DFT results

With r²SCAN, we obtain for triclinic ordered Ag$_{2}$Si$_{0.5}$Ge$_{0.5}$S$_{3}$ in P1, triclinic an electron effective mass m* of 0.21 m0.
Calculations on trigonal VSn$_{4}$Te$_{10}$ in P$\bar{3}$m1, trigonal (under uniaxial strain of -1% in the [11$\bar{2}$0] direction) with rVV10 yield an average lateral strain of 0.627 %.
With r²SCAN, we obtain for tetragonal La$_{3}$Ni$_{2}$ in I4/mmm, tetragonal a formation energy per atom of -0.16 eV per atom.
Calculations on a sheet of PbFI with LDA (VWN) yield a theoretical minimum vertical band gap of 2.642 eV.
With HSE, we obtain for orthorhombic Au$_{2}$Al in Immm, orthorhombic (at the lattice parameters of Cd$_{2}$Al) a theoretical bandgap of 0.00 eV. Experiment gives unstrained Au2Al (phase not stated) a band gap of 0 eV (metallic, no gap).
With r2SCAN+D3(BJ), we obtain for HgBrI in Cmc21 (at 2 GPa) a median optical transition energy E$_{med}$ of 5.689 eV.
Calculations on trigonal BaRhO$_{6}$Br in P312, trigonal with GGA-PBEsol (remark: doubtful) yield a static ε$_{r}$ of 20.1.
With PET-OMat-S (machine-learned potential), we obtain for tetragonal Co$_{2}$MnPd in P4/nmm, tetragonal an elastic constant C$_{44}$ of 115.1 GPa, a Hill-averaged Poisson ratio of 0.291, a longitudinal sound velocity v$_{l}$ (polycrystalline) of 5.186 km/s, a v$_{t}$ (polycrystal) of 2.814 km/s and a Debye characteristic temperature from elastic data of 402.7 K.
Calculations on hexagonal nickel disulfide in P6$_{3}$mc, hexagonal (under uniaxial strain of -3.6% in the [11$\bar{2}$0] direction) with DFT-LDA yield an electronic DOS in a window of about ±0.2 eV centered on the Fermi energy of 0.396 states/eV per atom.
With SCAN, we obtain for ZrGeO4 in P-4m2 an electron effective mass m* of 0.29 m0.
With r²SCAN, we obtain for rhombohedral lanthanum gallate in R$\bar{3}$c, rhombohedral a theoretical minimum vertical band gap of 4.531 eV. In experiments on LaGaO3 (Pnma), the band gap is 4.4 eV.
Calculations on Sc4BSb2 in I4/mmm (-3% biaxial strain in the (100) plane) with r²SCAN yield a cell volume per atom of 20.9 Å³ per atom.